Simulation summary

cubic Na$_{3}$SbSe$_{4}$ (001) surface, 14.8 Å thin film | revPBE+D3(BJ) | calculated direct band gap: 1.145 eV
Pb$_{2}$STe (010) surface in C2/m, 17.6 Å thin film | HSE06@PBE | calculated direct band gap: 1.185 eV
InAlN$_{2}$ (010) surface in Cm, 8.3 Å thin film | SCAN | calculated direct band gap: 1.339 eV [expt.: Al0.5In0.5N (alloy, wurtzite, P63mc): optical gap 2.56 eV (film, sputtered on sapphire, degenerate n-type 10^20-10^21 cm-3, Burstein-Moss shifted)]
wurtzite ZnTe (11$\bar{2}$0) surface in P6$_{3}$mc, 8.5 Å thin film | HSE06@PBE | calculated direct band gap: 2.971 eV [expt.: ZnTe (P63mc): optical gap 3.13 eV (nanostructure, 1.5 nm, (11-20) face, UV-Vis absorption)]
chalcopyrite CuGaSe$_{2}$ (110) surface in I$\bar{4}$2d, 5.9 Å thin film | DFT-HSE06 | calculated direct band gap: 1.811 eV [expt.: bulk CuGaSe2 (chalcopyrite, I-42d): band gap 1.65 eV (direct)]
BaSrF$_{4}$ in R$\bar{3}$m | revTPSS | calculated direct band gap: 6.925 eV
PbZnO$_{2}$ (010) surface in P2$_{1}$/m, 12.9 Å thin film | DFT-r2SCAN (remark: doubtful: the cells may differ in a second way, such as a distortion that only some of them made, so their differences needn't come from the stated change) | calculated direct band gap: 2.426 eV
BaCaF4 in R-3m, (11-20) surface, 4.2 Å film | HSE06@PBE | calculated direct band gap: 7.745 eV
CdCl2 in R-3m, sheet, 2 layers | HSE06@PBE | calculated direct band gap: 5.111 eV [expt.: bulk CdCl2 (R-3m): band gap 6.4 eV (single crystal, near-normal-incidence reflectance)]
MgO (110) surface, 13.5 Å thin film | HSEsol | calculated direct band gap: 3.497 eV [expt.: bulk MgO (Fm-3m): band gap 7.8 eV]
alpha-Rh$_{2}$O$_{3}$ (0001) surface, 7.0 Å thin film | DFT-HSE06 | calculated direct band gap: 1.857 eV [expt.: bulk Rh2O3 (III, Pbca): band gap 1.2 eV]
Ga$_{2}$Al$_{2}$P$_{3}$Cl$_{3}$, slab cut parallel to the (100) plane, ~10 Å thick, indexed on the ordered crystal's axes, outermost P replaced by Sb | DFT-PBE | calculated direct band gap: 1.427 eV
α-quartz SiO2 in P3221 | HSEsol | calculated direct band gap: 7.641 eV [expt.: SiO2 (P42/mnm): optical gap 8.75 eV (single crystal, 290 K, optical absorption threshold)]
cubic diamond (C), (111) surface plane, hydrogen-terminated film, 18.6 Å thick | DFT-PBE | calculated direct band gap: 2.607 eV [expt.: bulk C (diamond, Fd-3m): smallest direct gap 7.3 eV]
LiNbO3-type LiTaO$_{3}$ (11$\bar{2}$0) surface, 10.3 Å thin film | DFT-PBE | calculated direct band gap: 3.418 eV [expt.: bulk LiTaO3 (R3c): smallest direct gap 4.9 eV (298 K)]
Sr$_{2}$CN$_{2}$Cl$_{2}$ (010) surface in C2/m, 6.3 Å thin film | HSE06@PBE | calculated direct band gap: 4.088 eV
Al2SeS in Pmn21, (100) surface, 5.6 Å film | DFT-r2SCAN | calculated direct band gap: 1.305 eV
ZrTiO$_{4}$ (100) surface in C2/m, 12.1 Å thin film | DFT (LDA) | calculated direct band gap: 3.049 eV [expt.: bulk ZrTiO4 (alloy, Pbcn): band gap 3.65 eV (diffuse reflectance at room temperature)]
ReSSe in P$\bar{1}$, freestanding sheet, N = 2 layers | PBE+D3(BJ) | calculated direct band gap: 1.305 eV [expt.: bulk ReSSe (alloy, P-1): optical gap 1.39 eV (exciton peak in optical absorption)]
InGa3Se2S2 in Pm, sheet, 1 layer | HSE06@PBE | calculated direct band gap: 2.875 eV
InGaSe$_{2}$ in P$\bar{3}$m1, freestanding sheet, N = 3 layers | r2SCAN+rVV10 | calculated direct band gap: 1.335 eV
Ga$_{2}$NAs (11$\bar{2}$0) surface in P3m1, 3.6 Å thin film | DFT-PBE | calculated direct band gap: 1.999 eV
Mg4I5Br3 in Cm, sheet, 2 layers | PBE+D3 | calculated direct band gap: 3.731 eV
P$_{2}$S$_{3}$ in P$\bar{1}$, freestanding sheet, N = 2 layers | PBE+D3(BJ) | calculated direct band gap: 2.021 eV
wurtzite GaP in P6$_{3}$mc | DFT-PBE | calculated direct band gap: 1.464 eV [expt.: GaP (wurtzite, P63mc): band gap 2.13 eV (nanostructure, 4 K)]
Cd$_{2}$SnO$_{4}$ in Pbam | HSE06@PBE | calculated direct band gap: 1.859 eV
WMoO$_{6}$ in Pmn2$_{1}$ | r2SCAN+rVV10 | calculated direct band gap: 2.665 eV
ordered Ba$_{0.5}$Sr$_{0.5}$HfO$_{3}$(100) in #121, 8.7 Å thick film | DFT-PBE | calculated direct band gap: 3.633 eV
W$_{3}$MoS$_{6}$Se$_{2}$ in Cm | PBE+D3(BJ) | calculated direct band gap: 1.462 eV
SiGe (10$\bar{1}$0) surface in P6$_{3}$mc, hydrogen-terminated film, 10.2 Å thick | DFT-PBE | calculated direct band gap: 0.739 eV
SnGe (10$\bar{1}$0) surface in P6$_{3}$mc, hydrogen-terminated film, 11.2 Å thick | DFT-PBEsol | calculated direct band gap: 0.436 eV
rhombohedral Bi2Se3 in R-3m, sheet, 3 layers | rSCAN | calculated direct band gap: 0.724 eV [expt.: Bi2Se3 (tetradymite-type, 2 quintuple layers, R-3m): optical gap 0.8 eV (few layers, film, 2 layers, optical absorption)]